With HSE06, we obtain for Sr₃Ga₂As₄ in C2/m a D(E) averaged from about 0.4 eV below to about 0.4 eV above E_F of 0.029 states/eV per atom.
With EAM (force field), we obtain for Au3Ag in P-6m2 an average volume per atom of 17.0 Å³/atom.
Calculations on zinc-site mercury in MgTiZn₂ in P4/mmm (1 out of 16) with r²SCAN yield a ΔE_sub of 0.21 eV.
Calculations on BeAg₂SnS₄ in I4̄ with GGA-PBEsol yield a calculated minimum direct band gap of 0.846 eV.
Calculations on the (10-10) surface of Sc3Ru3Ge2Si in P-62m (12.0 Å film) with vdW-DF2 yield a work function φ of 4.28 eV.
With HSE06, we obtain for La₄PSe₂S in I4/mmm an average volume per atom of 27.2 Å³/atom.
Experimentally, undoped CaSnO3 (R-3) has a band gap of 4.4 eV (powder, optical absorption). With HSE06, we obtain for oxygen-site phosphorus in CaSnO₃ in R3̄ (1 out of 24) a calculated maximum bandgap in the neighbourhood of the Fermi energy of 1.865 eV, a calculated energy of the lowest unoccupied state relative to the highest occupied state of 1.865 eV, a cell spin magnetic moment of 1 μB and a maximum local spin moment of 0.497 μB.
Calculations on CaPtSi in Pnma with HSE06 yield a calculated electronic band gap of 0.00 eV.
With HSE06, we obtain for Mg₆La₃Zn₃AsP₈ in P31m (near configuration) (remark: doubtful: the cell, or its vacuum, may be too small for this result) a binding energy E_b of the defect pair (negative for attraction) of 0.014 eV.
With r2SCAN+SOC, we obtain for a neutral gallium antisite on the titanium site in Ti₃Ir₂Ga₃ in P6̄2m (24-atom host supercell, chemical potentials taken from the elemental phases) (remark: doubtful: it includes the strain energy of another functional's geometry) a defect formation energy of 1.47 eV.
Calculations on a neutral silver antisite on the palladium site (site 1 of 4) in ScPd₉Ag₂ in P4/mmm (24-atom host supercell, chemical potentials taken from the elemental phases) with r²SCAN yield a defect formation energy of 0.54 eV.
Calculations on InMnTiS3 in Cmcm with LDA (remark: not the ground state; doubtful) yield a D(E) averaged from about 0.4 eV below to about 0.4 eV above E_F of 0.466 states/eV per atom, a DOS spin polarization near E_F of -52.99 % and a maximum local spin moment of 3.977 μB.
With GGA-PBEsol, we obtain for indium-site gallium in CaInB₂O₆ in R3̄ (1 out of 4) a ΔE_sub of -0.30 eV.
With HSE06, we obtain for Fe₄PtPd₂Ni₃ (1 1 0) in P4mm (5.5 Å slab) a calculated electronic band gap of 0.00 eV.
With MEAM (force field), we obtain for Pt₂Cu₅ in C2/c a G_H of 46.53 GPa, a VRH Young's modulus of 127.5 GPa, a polycrystalline Poisson's ratio ν (Hill average) of 0.370, a polycrystalline longitudinal elastic wave velocity v_l of 4.152 km/s, a polycrystalline transverse sound velocity of 1.887 km/s and a Θ_D (elastic) of 270.4 K.
With HSE06, we obtain for a neutral Mn vacancy in MnFe3Ni4 in P2/m (32-atom cell) a D(E) averaged from about 0.4 eV below to about 0.4 eV above E_F of 0.359 states/eV per atom, a DOS spin polarization near E_F of -39.51 %, a cell spin magnetic moment of 58.29 μB and a maximum local spin moment of 3.893 μB.
Calculations on zinc-site copper (site 6 of 7) in MgZn₇Se₂Te₆ in Cm (1 out of 14) with r²SCAN yield a ΔE_sub of 1.48 eV.
With AM05, we obtain for a neutral silver antisite on the calcium site (site 1 of 2) in Ca₂YAgSe₄ in P2/m (32-atom host supercell, chemical potentials taken from the elemental phases) (remark: doubtful: it includes the strain energy of another functional's geometry) a defect formation energy of 4.61 eV.
With HSE06, we obtain for S substituting for Sb (6-fold site) in InSb-IV in Cmcm (1 in 12) a ΔE_sub of -0.71 eV.
With HSE06, we obtain for Sc₄BBr₃Cl₂ (0 1 0) in C2/m (3.6 Å slab) a calculated electronic band gap of 0.83 eV.
With MACE-MPA-0 (machine-learned potential), we obtain for ZrSnO4 in I41md an average volume per atom of 13.1 Å³/atom.
With PET-OMat-S (machine-learned potential), we obtain for Zn substituting for In (site 1 of 3) in Ag2In in P-6m2 (1 in 16) a ΔE_sub of -0.10 eV.
Calculations on Au₂AgZn (1 1 0) in P4/mmm (8.5 Å slab) with HSE06 yield a calculated electronic band gap of 0.00 eV.
Calculations on PdNi₄ in I4/mmm with PET-OMat-S (machine-learned potential) yield a lowest zone-centre optic mode frequency (negative when imaginary) of 107.4 1/cm.